First-principles data

PET-MAD-S 1.6 (machine-learned potential) gives ScAl2BP4 (P3m1) (remark: without LO-TO splitting) a highest Γ-point phonon frequency of 669 cm^-1. Stillinger-Weber (force field) predicts that wurtzite ZnSe (P63mc) (remark: without LO-TO splitting) has a highest Γ-point phonon frequency of 338 cm^-1. In the lab, ZnSe (zincblende, F-43m) shows a highest zone-centre phonon of 207 cm⁻¹ (Raman scattering). PET-OMat-S (machine-learned potential) predicts that K4ZnSb2 (C2221, #20) (remark: without LO-TO splitting) has a highest Γ-point phonon frequency of 282 cm^-1. PBEsol predicts that fluorite-type platinum dialuminide (remark: without LO-TO splitting) has a highest Γ-point phonon frequency of 299 cm^-1. MACE-MPA-0 (machine-learned potential) predicts that ordered Cr2Ga0.5Al0.5B2 (Cmmm, #65) (remark: without LO-TO splitting) has a highest Γ-point phonon frequency of 898 cm^-1. GFN1-xTB (tight binding) gives rutile-type ruthenium oxide (at 6 GPa) (remark: without LO-TO splitting) a highest Γ-point phonon frequency of 573 cm^-1. Measurements on RuO2 (rutile, P42/mnm) at ambient pressure find a highest zone-centre phonon of 716 cm⁻¹ (single crystal, B2g, highest of Raman-active modes only, Raman scattering). PBEsol gives TaHfCN (P3m1, #156) (cell parameters taken from TaNbCN) (remark: without LO-TO splitting) a highest Γ-point phonon frequency of 703 cm^-1. GFN1-xTB (tight binding) gives hcp copper (P63/mmc, #194) (at 6 GPa) (remark: without LO-TO splitting) a highest Γ-point phonon frequency of 182 cm^-1.